Formula  Space group  Case  Functional  Result  experiment
trigonal AuBiNF  P3m1, no. 156  -  rev-vdW-DF2  ρ_calc 9.820 g cm⁻³; average nearest-neighbour interatomic distance 2.206 Å; cell parameter a 3.422 Å; lattice parameter c 7.320 Å; average distance from the Au site to its first coordination shell 2.023 Å  -
cubic BaTiO3  -  biaxial ε∥ = +3%, (001) plane  DFT (PBE)  ρ_calc 5.703 g cm⁻³; average nearest-neighbour interatomic distance 2.191 Å; minimum first-shell distance around O 1.973 Å; longest O–X distance (X = first-shell neighbor) 2.074 Å; ε⊥ (normal to the (001) plane) -2.004 %  unstrained BaTiO3 (cubic perovskite, Pm-3m): density 6 g/cm³
orthorhombic PtAuPd2Zn4  Pmmm, no. 47  -  DFT (PBEsol)  ρ_calc 12.68 g cm⁻³; average nearest-neighbour interatomic distance 2.651 Å; cell parameter a 3.545 Å; lattice constant b 5.650 Å; lattice parameter c 5.666 Å; average Pd-site bond length (12 nearest neighbors) 2.710 Å  -
monoclinic SnReS4  P2/m, no. 10  -  r2SCAN+rVV10  ρ_calc 5.918 g cm⁻³; average nearest-neighbour interatomic distance 2.417 Å; cell parameter a 5.546 Å; lattice constant b 3.387 Å; lattice parameter c 6.479 Å; conventional unit cell angle β 92.70 degrees  -
rhombohedral LaGaBi2O6  R3, no. 146  -  DFT (PBE)  ρ_calc 7.835 g cm⁻³; average nearest-neighbour interatomic distance 2.138 Å; cell parameter a 5.843 Å; lattice parameter c 15.54 Å; average Bi-site bond length (6 nearest neighbors) 2.425 Å  -
KAl2TaO6  P4mm  -  DFT (PBE)  ρ_calc 5.212 g cm⁻³; average nearest-neighbour interatomic distance 2.001 Å; cell parameter a 3.884 Å; lattice parameter c 7.814 Å; average distance from the Al site to its first coordination shell 1.983 Å  -
LaScGa2O6  P4/mmm  -  DFT (PBE)  ρ_calc 6.095 g cm⁻³; average nearest-neighbour interatomic distance 2.069 Å; cell parameter a 3.854 Å; lattice parameter c 7.690 Å; average Sc-site bond length (12 nearest neighbors) 2.685 Å  -
rhombohedral BiRuLa2O6  R3, no. 146  under 10 GPa  DFT (PBE)  ρ_calc 8.236 g cm⁻³; average nearest-neighbour interatomic distance 2.125 Å; minimum first-shell distance around La 2.354 Å; longest La–X distance (X = first-shell neighbor) 2.590 Å  -
hexagonal MgS  P63mc, no. 186  -  DFT (PBEsol)  ρ_calc 2.077 g cm⁻³; average nearest-neighbour interatomic distance 2.445 Å; cell parameter a 4.001 Å; lattice parameter c 26.01 Å; average Mg-site bond length (4 nearest neighbors) 2.446 Å  MgS (cubic, Fm-3m): density 2.68 g/cm³ (298 K)
tetragonal W5Co2MnNi2  P4/mmm, no. 123  -  DFT (PBEsol)  ρ_calc 15.45 g cm⁻³; average nearest-neighbour interatomic distance 2.573 Å; cell parameter a 3.139 Å; lattice parameter c 13.20 Å; average W-site bond length (14 nearest neighbors) 2.750 Å  -
rhombohedral MnBi2Se4  R-3m, no. 166  -  rev-vdW-DF2  ρ_calc 7.125 g cm⁻³; average nearest-neighbour interatomic distance 2.800 Å; cell parameter a 4.067 Å; lattice parameter c 38.49 Å; average Se-site bond length (3 nearest neighbors) 2.791 Å  MnBi2Se4 (R-3m): a = 4 Å (film, 20 layers, STM atomic imaging)
orthorhombic ZrCoH2  Cmmm, no. 65  -  DFT (PBEsol)  ρ_calc 7.464 g cm⁻³; average nearest-neighbour interatomic distance 1.941 Å; cell parameter a 6.374 Å; lattice constant b 7.419 Å; lattice parameter c 2.864 Å; average Co-site bond length (5 nearest neighbors) 1.902 Å  -